## rhombohedral CdZn2S2Se [No. 160]
WC results
theoretical band gap: 0.63 eV

## cubic perovskite KTaO3, applied [110]–[001] shear of +0.75%
HSE06 results
mean distance to the nearest neighbour: 2.158 Å
shortest distance from Ta to its first shell of neighbours: 1.994 Å
longest distance from Ta to its first shell of neighbours: 1.994 Å

## Co5Cu2 [Immm]
PBEsol+DMFT results
largest lasting moment of a d shell in the paramagnet: 1.000 μB
largest instantaneous moment of a d shell: 1.661 μB
mass enhancement of the quasiparticles: 2.704

## tetragonal Ag5Al2 [No. 139], external pressure of 5 GPa
PBEsol results
volume: 15.5 Å³ per atom

## orthorhombic PbSnS2 [No. 38], +1% biaxial strain parallel to (001), zero out-of-plane strain
r2SCAN+rVV10 results
mean distance to the nearest neighbour: 2.627 Å
shortest distance from S to its first shell of neighbours: 2.523 Å
longest distance from S to its first shell of neighbours: 2.949 Å

## monoclinic C28H14O6 [No. 14], external pressure of 4 GPa
r2SCAN+D3(BJ) results
volume: 8.2 Å³ per atom
measured: C28H14O6 (P21/c) at ambient pressure: volume 10.24 Å³/atom (diffraction)

## CsRbBr2F4 [R-3m]
r²SCAN results
bulk modulus: 21 GPa

## CdMnS2 [Cm]
HSE06 results
largest spin moment on one atom: 4.459 μB

## monoclinic Ba2MnP2O8 [No. 12], (001) in-plane biaxial strain of +0.8%
PBEsol results
volume: 16.3 Å³ per atom
measured: unstrained Ba2MnP2O8 (P21/c): volume 14.89 Å³/atom (diffraction)

## rutile-type RuO2
LDA results
volume: 10.1 Å³ per atom
measured: volume 10.46 Å³/atom (diffraction)

## orthorhombic Zr5Sb [No. 65]
r²SCAN results
volume: 22.7 Å³ per atom

## cubic MgCoIrSn [No. 216], lattice fixed to that of MgRuIrSn
rSCAN results
magnetic moment: 0.28 μB per atom

## monoclinic LaAlTeSe [No. 6], -1.5% uniaxial deformation along [010]
HSE06 results
longest distance from Se to its first shell of neighbours: 2.575 Å
mean transverse strain: 0.477 %

## hexagonal Pb4CdTe5 [No. 187]
PET-MAD-S 1.6 (machine-learned potential) results
lowest optical phonon at the zone centre (negative if imaginary): 10.90 cm⁻¹

## triclinic C4H4AlI3N2 [No. 2]
HSE06+D3(BJ) results
remark: doubtful
electron effective mass: 4.63 electron masses

## cubic WNi7 [No. 225], +2.4% uniaxial deformation along [111]
LDA results
remark: doubtful
magnetic moment: 0.00 μB per atom

## rhombohedral Ba4SbO6 [No. 167]
r²SCAN results
density of states within about 0.4 eV of the Fermi level: 0.222 states/eV per atom

## orthorhombic LaScO2Se [No. 63], +1.2% uniaxial deformation along [100]
HSE06 results
theoretical band gap: 3.08 eV

## tetragonal MgAg2ZrSe4 [No. 82], (001) in-plane biaxial strain of +2.4%
M06-SX results
theoretical band gap: 2.89 eV

## monoclinic La2NiPtO6 [No. 12], 120° spin-spiral state
WC results
largest spin moment on one atom: 1.399 μB
energy relative to the parallel start: -6.610 meV per Ni atom

## tetragonal Sr2Au10AlGa [No. 115], -3% uniaxial deformation along [001]
r²SCAN results
density of states within about 0.4 eV of the Fermi level: 0.311 states/eV per atom
uniaxial stress, positive in tension: -4.603 GPa

## tetragonal Ta5Mn4Co [No. 123]
PET-OMat-S (machine-learned potential) results
formation energy: -0.25 eV per atom

## trigonal PbMn2Cl6 [No. 162], +2% uniaxial deformation along [0001]
r2SCAN+SOC results
largest spin moment on one atom: 4.501 μB
largest orbital moment on one atom, in size: 0.006 μB

## KIrSe2 [R-3m]
optB88-vdW results
elastic constant C13: 41.10 GPa
elastic constant C33: 65.86 GPa
elastic constant C44: 33.74 GPa
Poisson's ratio (Hill average): 0.273
longitudinal speed of sound in a polycrystal: 3.882 km/s
transverse speed of sound in a polycrystal: 2.170 km/s